Computed values

At the r2SCAN meta-GGA level, AgAsSe2 (#166) shows a shear elastic modulus of 26 GPa and a Young's modulus of 70 GPa.

At the r2SCAN meta-GGA level, MgOSc3 (#221) shows a shear elastic modulus of 68 GPa and a Young's modulus of 162 GPa.

According to r2SCAN+U, Ni3O6Te (#146) has a shear elastic modulus of 87 GPa and a Young's modulus of 224 GPa.

At the r2SCAN meta-GGA level, S4SrY2 (#62) shows a shear elastic modulus of 34 GPa and a Young's modulus of 87 GPa.

At the r2SCAN meta-GGA level, C4NbTa4 (#87) shows a shear elastic modulus of 180 GPa and a Young's modulus of 445 GPa.

At the r2SCAN meta-GGA level, InNi2Sc2 (#127) shows a shear elastic modulus of 46 GPa and a Young's modulus of 121 GPa.

At the r2SCAN meta-GGA level, Y5Nb2O12 (P-1) shows a shear elastic modulus of 74 GPa and a Young's modulus of 191 GPa.

At the r2SCAN+rVV10 level, Sc3PTe3 (P21/m) shows a shear elastic modulus of 34 GPa and a Young's modulus of 83 GPa.

At the r2SCAN+U level, Ti2WO6 (P-31m) shows a shear elastic modulus of 117 GPa and a Young's modulus of 301 GPa.

According to r2SCAN+rVV10, Sb2Te3 (#12) has a shear elastic modulus of 10 GPa and a Young's modulus of 27 GPa. Experimentally, Sb2Te3 (R-3m) has a shear modulus of 18 GPa (polycrystal, 300 K, resonant ultrasound) and a Young's modulus of 45 GPa (polycrystal, 300 K, resonant ultrasound).

At the r2SCAN+rVV10 level, MnO4W (#13) shows a shear elastic modulus of 60 GPa and a Young's modulus of 158 GPa.

At the r2SCAN+rVV10 level, AsScTe (#129) shows a shear elastic modulus of 41 GPa and a Young's modulus of 104 GPa.